Computed values

HgCdPCl [Pmm2] (-2.4% biaxial strain in the (010) plane) was studied in MACE-MPA-0 (machine-learned potential) (remark: without LO-TO splitting), where its top optical phonon equals 362 cm-1.

Within DFT (LDA), PtK2SeS [Pmmm] (-1.6% biaxial strain in the (001) plane) (remark: without LO-TO splitting) is found to have a top optical phonon of 354 cm-1.

Within DFT-PBE, moncheite (PtTe2) (remark: without LO-TO splitting) is found to have a top optical phonon of 162 cm-1.

OsSb2 [Pnnm] (-2% uniaxial strain along [100]) was studied in PET-OMat-S (machine-learned potential) (remark: without LO-TO splitting), where its top optical phonon equals 233 cm-1.

Cd3S2Te [P3m1] (-1% biaxial strain in the (0001) plane) was studied in DFT (LDA) (remark: without LO-TO splitting), where its top optical phonon equals 301 cm-1.

InAuTe2 [R-3m] was studied in SevenNet-l3i5 (machine-learned potential) (remark: without LO-TO splitting), where its top optical phonon equals 100 cm-1.

GaAgSTe [Aem2] was studied in PET-OMat-S (machine-learned potential) (remark: without LO-TO splitting), where its top optical phonon equals 316 cm-1.

Within SevenNet-l3i5 (machine-learned potential), NbTaLi2O6 [C2] (remark: without LO-TO splitting) is found to have a top optical phonon of 736 cm-1.

ordered Ge0.75Si0.25 [P-4m2] (-3% biaxial strain in the (100) plane) was studied in DFT (LDA) (remark: without LO-TO splitting), where its top optical phonon equals 422 cm-1.

In experiments on unstrained HfS2 (P-3m1), the highest zone-centre phonon is 338 cm⁻¹ (Raman at room temperature). 1T-HfS2 [P-3m1] (+1.5% biaxial strain in the (0001) plane) was studied in MACE-MPA-0+D3(BJ) (machine-learned potential) (remark: without LO-TO splitting), where its top optical phonon equals 325 cm-1.

Within DFT-PBEsol, NaKSe [Pnma] (remark: without LO-TO splitting) is found to have a top optical phonon of 192 cm-1.

SbBN2 [Pmma] was studied in rVV10 (remark: without LO-TO splitting), where its top optical phonon equals 1052 cm-1.

NbTi4CrN6 [P-3m1] was studied in PET-OMat-S (machine-learned potential) (remark: without LO-TO splitting), where its top optical phonon equals 567 cm-1.

cubic FeVSb (on the lattice of NbFeSb) was studied in PBE+U (remark: doubtful; without LO-TO splitting), where its top optical phonon equals 235 cm-1.

Within PET-OMAD-S (machine-learned potential), Ga2BP3 [P3m1] (remark: without LO-TO splitting) is found to have a top optical phonon of 710 cm-1.

Within SevenNet-0 (machine-learned potential), IrNiGeSi [P4mm] (remark: without LO-TO splitting) is found to have a top optical phonon of 264 cm-1.

Within PET-OMat-S (machine-learned potential), WVO5 [Pmm2] (remark: without LO-TO splitting) is found to have a top optical phonon of 701 cm-1.

Within DFT-r2SCAN, Cd3HgS2Se2 [P3m1] (+3% biaxial strain in the (0001) plane) (remark: without LO-TO splitting) is found to have a top optical phonon of 274 cm-1.

Within DFT-PBEsol, MgZnSn2O6 [R3] (remark: without LO-TO splitting) is found to have a top optical phonon of 610 cm-1.

tetragonal WO3 [P4/ncc] (at 8 GPa) was studied in PET-OMat-S (machine-learned potential) (remark: without LO-TO splitting), where its top optical phonon equals 1050 cm-1.

Experiment gives unstrained AgCl (Fm-3m) a highest zone-centre phonon of 119 cm⁻¹ (25 K, far-infrared reflection). Within PBE+D3(BJ), rock-salt AgCl (+2.4% biaxial strain in the (111) plane) (remark: without LO-TO splitting) is found to have a top optical phonon of 120 cm-1.

Within PET-OMat-S (machine-learned potential), In4Ga3As3Sb4 [Cm] (remark: without LO-TO splitting) is found to have a top optical phonon of 220 cm-1.

Within MACE-MPA-0+D3(BJ) (machine-learned potential), SnGeO3 [R32] (remark: without LO-TO splitting) is found to have a top optical phonon of 566 cm-1.

GeSi2N4 [Imma] (+0.8% biaxial strain in the (001) plane) was studied in DFT-PBE (remark: without LO-TO splitting), where its top optical phonon equals 869 cm-1.

Within MACE-MPA-0 (machine-learned potential), Pt5Fe3 [Pm] (remark: without LO-TO splitting) is found to have a top optical phonon of 258 cm-1.

Within PBE+D3(BJ), GaInSeTe [P-6m2] (+3.6% uniaxial strain along [11-20], other dimensions held) (remark: without LO-TO splitting) is found to have a top optical phonon of 267 cm-1.

La2GeCl2 [R-3m] was studied in rev-vdW-DF2 (remark: without LO-TO splitting), where its top optical phonon equals 201 cm-1.

Within MACE-MPA-0 (machine-learned potential), Zr2GaNaO6 [P4/mmm] (remark: without LO-TO splitting) is found to have a top optical phonon of 709 cm-1.

B2 TiPt [Pm-3m] was studied in DFT-PBEsol (remark: without LO-TO splitting), where its top optical phonon equals 150 cm-1.

Within GFN1-xTB (tight binding), AlGaInP3 [Imm2] (remark: without LO-TO splitting) is found to have a top optical phonon of 379 cm-1.

BaSrRu2O6 [Imm2] was studied in MACE-MPA-0 (machine-learned potential) (remark: without LO-TO splitting), where its top optical phonon equals 568 cm-1.

Measurements on unstrained TiMgO3 (R-3) find a highest zone-centre phonon of 714 cm⁻¹ (powder, 293 K, Raman spectroscopy). Within DFT-r2SCAN, TiMgO3 [R-3] (on the lattice of MgSnO3) (remark: without LO-TO splitting) is found to have a top optical phonon of 653 cm-1.